With LDA, we obtain for Ca1 Fe1 Ge2 Mn1 (I4̄m2, tetragonal) a calculated band-gap energy of 0.00 eV. Calculations on Ca2 Eu1 Zn2 (Cmmm, orthorhombic) with MACE-MPA-0 (machine-learned potential) yield a polycrystalline shear modulus in the Voigt-Reuss-Hill approximation of 13.74 GPa, a Young's modulus (Voigt–Reuss–Hill average) of 35.18 GPa, a VRH Poisson's ratio of 0.280, a polycrystalline longitudinal sound velocity of 3.343 km s⁻¹, a polycrystalline shear wave velocity of 1.849 km s⁻¹ and a Debye characteristic temperature from elastic data of 197.4 K. With LDA, we obtain for N1 P1 Se1 (I2₁2₁2₁, orthorhombic) a bulk modulus K of 33 GPa. Calculations on CdZn7S5Se3 (P3m1) with GGA-PBEsol yield a CBM effective mass of 0.13 m_0. Calculations on Ag1 Al1 Ga1 Ru1 (F4̄3m, cubic) with HSE06 yield a lowest zone-center optical phonon frequency (negative if imaginary) of 113.9 cm-1. With LDA, we obtain for As1 Ca2 Na1 O1 (P4/mmm, tetragonal) a lowest zone-center optical phonon frequency (negative if imaginary) of 108.4 cm-1. With HSEsol, we obtain for Al1 Cd1 N3 Si1 (P2₁, monoclinic) a volume per atom of 11.1 Å3/atom. Calculations on C1 Hf4 N1 (Cmmm, orthorhombic) with MS1 yield a volume per atom of 15.6 Å3/atom. With mBEEF, we obtain for Al5 As3 N2 (Imm2, orthorhombic) an electronic DOS in a window of about ±0.2 eV centered on the Fermi energy of 0.032 states/eV per atom. With GGA-PBEsol, we obtain for Mg4BiSbAs2O12 (Amm2) (remark: doubtful: the cell and its end members may not have kept one structure) an enthalpy of mixing ΔH_mix from the Cmcm end members Mg₂BiAsO₆ and Mg₂SbAsO₆ of -1.955 meV/atom. With HSE06, we obtain for WCuAl (Imma) a calculated band-gap energy of 0.00 eV. When unstrained MgSiO3 (R-3) is measured, the volume is 8.75 Å³/atom (diffraction). With GGA-PBEsol, we obtain for akimotoite (magnesium metasilicate) (R3̄, rhombohedral) ([11̄00] axis strained uniaxially by +1.5%) a volume per atom of 8.9 Å3/atom. Calculations on Ag1 B1 Hg2 Se4 (I4̄, tetragonal) ((001) in-plane biaxial strain of -0.8%) with HSE06 yield a volume per atom of 23.9 Å3/atom. Calculations on As1 P1 Pd1 Rb2 (P2₁/m, monoclinic) ((001) in-plane biaxial strain of -2.4%) with r²SCAN (remark: doubtful) yield an average ε∞ of 6.768 and a n∞ (orientational average) of 2.602. Calculations on Ag1 O2 Sc1 (R3̄m, rhombohedral) with WC yield an electronic DOS in a window of about ±0.2 eV centered on the Fermi energy of 0.893 states/eV per atom and an avg. Fermi velocity vF of 1.843 10⁵ m/s. With MACE-MPA-0 (machine-learned potential), we obtain for Co2Al2GaSi (Imma) (remark: without LO-TO splitting) a highest Γ-point phonon frequency of 375 cm-1.